DFT (PBE) gives Cu5NaS3 in No. 182 a crystallographic density Dx of 4.84 g/cm^3, an energy above the lowest-energy combination of other phases of -21 meV/atom, a cohesive energy of the solid of 3.46 eV per atom and an electronic DOS g(EF) of 0.06 per eV per atom.
r²SCAN+rVV10 predicts that RaHgSe2 in Pmc21 has a net magnetic moment μ of 0.00 Bohr magnetons per atom.
r2SCAN meta-GGA gives Na2O in No. 139 a crystallographic density Dx of 2.48 g/cm^3, an energy above the lowest-energy combination of other phases of 47 meV/atom and a cohesive energy of the solid of 2.97 eV per atom. Measurements on Na2O (Fm-3m) find a cohesive energy of 210.3 kcal/mol (experimental atomization energy per formula unit). Measurements on Na2O (fluorite, Fm-3m) find a density of 2.39 g/cm³ (X-ray).
r2SCAN meta-GGA predicts that CeN2Sc in No. 166 has an elastic shear modulus of 104 GPa and a Young modulus of 258 GPa.
r²SCAN+U gives FeMoO7Sr3 in No. 107 a highest magnetic moment on any atom of 3.86 Bohr magnetons, a saturation magnetization of 0.00 T and an energy by which FM order is favored over the best competing order of -184 meV per magnetic atom.
r2SCAN meta-GGA gives ErO3RbZn in No. 194 a heat of formation of -2.46 eV per atom.
HSE06+D3 gives AlBi2BrS4 in No. 12 a volume per atom of 22.3 A^3/atom.
r²SCAN+rVV10 gives W3Ni3C in Fd-3m a heat of formation of -0.03 eV per atom.
r2SCAN meta-GGA gives Ta2MoB4 in Imm2 a heat of formation of -0.72 eV per atom.
r2SCAN meta-GGA predicts that H5K3Mn in No. 140 has a volume per atom of 18.3 A^3/atom.
r²SCAN+rVV10 predicts that Cs2FeSbSe4 in P-1 has a heat of formation of -0.88 eV per atom.
HSE06+D3 predicts that Mg2TeSe in Cmmm has a volume per atom of 29.6 A^3/atom.
r²SCAN+rVV10 gives Cl6K2Tc in No. 225 a crystallographic density Dx of 2.82 g/cm^3, an energy above the lowest-energy combination of other phases of -118 meV/atom and a cohesive energy of the solid of 3.53 eV per atom.
r2SCAN meta-GGA predicts that GeO6TeZn in No. 149 has a volume per atom of 10.8 A^3/atom.
HSE06 hybrid DFT gives AgCs2F6Y in No. 225 a net magnetic moment μ of 0.00 Bohr magnetons per atom.
r2SCAN meta-GGA gives Ge2Ni2Pu in No. 139 a net magnetic moment μ of 0.00 Bohr magnetons per atom.
r2SCAN meta-GGA predicts that AlLuNiSi2 in No. 119 has a crystallographic density Dx of 6.87 g/cm^3, an energy above the lowest-energy combination of other phases of 78 meV/atom, a cohesive energy of the solid of 4.98 eV per atom and an electronic DOS g(EF) of 0.32 per eV per atom.
r²SCAN0 predicts that F6PTl in No. 166 has a volume per atom of 15.1 A^3/atom. In the lab, F6PTl (Pa-3) shows a volume of 15.64 Å³/atom (diffraction).
r2SCAN meta-GGA predicts that LuOF in P4/nmm has a crystallographic density Dx of 8.84 g/cm^3 and an energy above the lowest-energy combination of other phases of 118 meV/atom.
r2SCAN meta-GGA gives Cl2F3NRe in No. 2 a volume per atom of 21.0 A^3/atom.
r2SCAN meta-GGA predicts that O6PoSr2Tl in No. 14 has an energy above the lowest-energy combination of other phases of 11 meV/atom and an electronic DOS g(EF) of 0.15 per eV per atom.
r²SCAN+rVV10 gives WO2Cl2 in Fmm2 (no spin) a volume per atom of 20.6 A^3/atom.
HSE06 hybrid DFT predicts that AsLiMn in No. 129 has a calculated Eg of 1.43 eV.
r2SCAN meta-GGA gives LaIrGe2 in Cmcm a crystallographic density Dx of 9.48 g/cm^3, an energy above the lowest-energy combination of other phases of -42 meV/atom, a cohesive energy of the solid of 5.60 eV per atom and an electronic DOS g(EF) of 0.45 per eV per atom.
HSE06 hybrid DFT predicts that Ga2S4Sr in No. 70 has a calculated Eg of 3.99 eV. When it is measured, the band gap is 4.4 eV (orthorhombic).
DFT (PBE) predicts that F7Gd2Rb in No. 12 has a volume per atom of 15.6 A^3/atom.
DFT (PBE) gives Ag2Te in Pm-3m a heat of formation of 0.24 eV per atom. In the lab, Ag2Te (P21/c) shows a formation enthalpy of -37.3 kJ/mol, or -0.129 eV per atom.
r2SCAN meta-GGA gives Li7Ni in No. 225 a volume per atom of 16.3 A^3/atom.
r2SCAN meta-GGA predicts that Ti2MnCo in Fm-3m (no spin) has a heat of formation of -0.26 eV per atom.
HSE06 hybrid DFT predicts that CdCl6Cs2Zn in No. 225 has a calculated Eg (direct) of 3.13 eV.
HSE06 hybrid DFT predicts that CoSiTe3 in No. 148 has a calculated Eg (direct) of 1.42 eV.
r2SCAN meta-GGA gives CdCsLiS2 in No. 119 a net magnetic moment μ of 0.00 Bohr magnetons per atom.